Calculated properties

[r2SCAN+rVV10] Li5In2Al3S10 (space group C222): V/N = 20.7 Å³/atom
[r²SCAN] LiMn2TeO6 (space group Pnn2): V/N = 11.0 Å³/atom
[r²SCAN] RbMnS2 (space group C2/c): V/N = 28.6 Å³/atom
[r2SCAN+rVV10] Ac3SnSe3 (space group C2): V/N = 31.0 Å³/atom
[r²SCAN] CdP8Te (space group P2): V/N = 24.7 Å³/atom
[r2SCAN+U] K5Mn3F12 (space group P4/m): V/N = 15.5 Å³/atom
[r²SCAN] arsenopyrite-type RuSbTe (space group P21/c): V/N = 22.3 Å³/atom
[r²SCAN] NiMnCr2O6 (space group R3): V/N = 9.5 Å³/atom
[r²SCAN] AuTl5S2 (space group I4/mcm): V/N = 27.1 Å³/atom
[r²SCAN] UPdAs (space group P63/mmc): V/N = 20.9 Å³/atom
[r2SCAN+U] AgVF6 (space group P312): V/N = 14.2 Å³/atom
[r2SCAN+U] NiMnWO6 (space group P42nm): V/N = 10.2 Å³/atom
[GGA-PBE] Ca2CrF6 (space group Imma): V/N = 14.3 Å³/atom
[r²SCAN] Li2AlF5 (space group P-1): V/N = 9.3 Å³/atom
[GGA-PBE] CuNiS4 (space group P2_1/c): V/N = 15.7 Å³/atom
[r²SCAN] lithium nitridoferrate(III) (space group Cm): V/N = 9.1 Å³/atom
[r²SCAN] TiMnCo3Sn2 (space group R-3m): V/N = 15.1 Å³/atom
[r²SCAN] PbEuSe2 (space group P4/mmm): V/N = 29.4 Å³/atom
[HSE] Rb2Sn2BrF5 (space group Cm): V/N = 27.0 Å³/atom
[GGA-PBE] indium(I) tetrafluoroborate (space group I4_1/a): V/N = 16.5 Å³/atom; vs experimental value: InBF4 (Pnma): volume 16.09 Å³/atom (diffraction)
[r²SCAN] MoNiAs2 (space group P2_1/m): V/N = 15.2 Å³/atom
[vdW-DF3-opt2] WOSCl2 (space group Imm2): V/N = 23.5 Å³/atom
[r²SCAN] Be28Al3C14N3 (space group Imm2): V/N = 7.2 Å³/atom
[r²SCAN] Eu2O2Se (space group P-3m1): V/N = 18.6 Å³/atom